Compound	Space group	Case	Functional	Remark	Result	experiment
Ge2S5SbSc	-	freestanding sheet	GGA-PBEsol	doubtful	CBM depth below vacuum 5.65 eV	-
In4P3As	R3m	-	PBE+D3	-	theoretical bandgap energy 0.44 eV	-
orthorhombic FeP2Ta	Pnma	-	GGA-PBE	-	average volume per atom 13.7 Å³/atom	-
PtCu	Pmmn	-	GGA-PBEsol	-	a 2.682 Å; cell parameter along the b axis 3.772 Å; lattice constant c 5.290 Å; crystallographic density D_x 16.05 g/cc; average nearest-neighbor distance 2.561 Å	PtCu (hongshiite, R-3m): density 15.63 g/cm³
orthorhombic As3GaIn2	Imm2	-	PET-OMat-S (machine-learned potential)	-	lowest Γ-point phonon frequency excluding acoustic modes (imaginary reported as negative) 51.21 1/cm	-
monoclinic Pb6SSe2Te3	C2	-	PET-OMAD-S (machine-learned potential)	without LO-TO splitting	highest-frequency Γ mode without LO–TO splitting 146 1/cm	-
rhombohedral NiPt	R-3m	-	GGA-PBE	-	a 2.715 Å; lattice constant c 12.75 Å; crystallographic density D_x 15.53 g/cc; average nearest-neighbor distance 2.641 Å	-
tetragonal Ag3Co3Sb2	P4mm	-	MACE-MPA-0 (machine-learned potential)	-	average volume per atom 16.5 Å³/atom	-
calcite-type aluminium orthoborate	-	-	r²SCAN	-	average volume per atom 7.9 Å³/atom	volume 7.91 Å³/atom (diffraction)
hexagonal AlC2Nb3	P63/mmc	(0001) plane strained biaxially by -1%	r²SCAN	-	mean density of states in a window of roughly ±0.4 eV centred on E_F 0.238 states/eV per atom; ΔE vs. the undeformed cell 3.471 meV/atom; ⟨σ_∥⟩ (tension positive) -4.210 GPa	-
Zn3SiTe	Pmmm	-	LDA	-	a 3.761 Å; cell parameter along the b axis 4.760 Å; crystallographic density D_x 5.703 g/cc; average nearest-neighbor distance 2.467 Å	-
Zr2HfO6	P-3m1	at 2.5 GPa	GGA-PBE	without LO-TO splitting	highest-frequency Γ mode without LO–TO splitting 603 1/cm	-
trigonal ReS3SeW	P3m1	-	r²SCAN	doubtful: it includes the strain energy of another functional's geometry	E_f -0.57 eV per atom	-
Zr3TiO8	Amm2	-1.5% uniaxial strain along [100]	GGA-PBE	doubtful	effective mass of electrons 2.53 mₑ	-
tetragonal Ge2SnTe3	I4/mmm	under 1.5 GPa pressure	GGA-PBEsol	-	ΔV/V -2.739 %	-
4H-germanium	P63/mmc	-	Tersoff (force field)	-	elastic tensor component C44 53.62 GPa; Hill-averaged Poisson ratio 0.195; hardness (Vickers, empirical estimate) 8.769 GPa; aggregate compressional wave velocity V_P 5.362 km s⁻¹; transverse acoustic velocity v_T in polycrystalline form 3.301 km s⁻¹; Debye characteristic temperature from elastic data 383.4 K	Ge (Fd-3m): Poisson's ratio 0.207 (isotropic average of measured elastic constants), Knoop hardness 7.65 GPa, longitudinal speed of sound 5400 m/s (low frequency), transverse speed of sound 3.18 km/s (298 K, quasi-isotropic); Ge (phase not stated): Debye temperature 374 K (low-temperature value)
tetragonal Li2MnF6 (lithium hexafluoromanganate(IV))	P42/mnm	-	PET-OMat-S+D3(BJ) (machine-learned potential)	-	average volume per atom 10.4 Å³/atom	Li2MnF6 (P-3m1): volume 10.44 Å³/atom (diffraction)
tetragonal ordered Zn0.5Cd0.5Te	P-4m2	under 1.5 GPa pressure	MACE-MPA-0+D3(BJ) (machine-learned potential)	-	average volume per atom 30.8 Å³/atom	-
tetragonal LiBS2 (lithium metathioborate)	I-42d	-	GGA-PBE	-	lowest Γ-point phonon frequency excluding acoustic modes (imaginary reported as negative) 158.6 1/cm	-
rhombohedral AgClLaN	R3m	(0001) biaxial strain, ε_∥ = +3%, ε_⊥ = 0	HSE06@PBE	-	theoretical minimum direct energy gap 3.392 eV	-
NiCu4	R-3m	-1.2% uniaxial strain along [0001]	AM05	-	mean density of states in a window of roughly ±0.2 eV centred on E_F 0.470 states/eV per atom	-
H2CdGeO4	Pm	-	GGA-PBEsol	-	bulk elastic modulus 137 GPa	-
monoclinic CuSn3	C2/m	-	GGA-PBEsol	-	a 6.796 Å; cell parameter along the b axis 3.262 Å; lattice constant c 8.281 Å; crystallographic density D_x 7.679 g/cc; average nearest-neighbor distance 2.780 Å; lattice angle β of the conventional cell 98.64 degrees	-
monoclinic SSeSn2Te2	Pm	-	GGA-PBE	-	theoretical bandgap energy 0.00 eV	-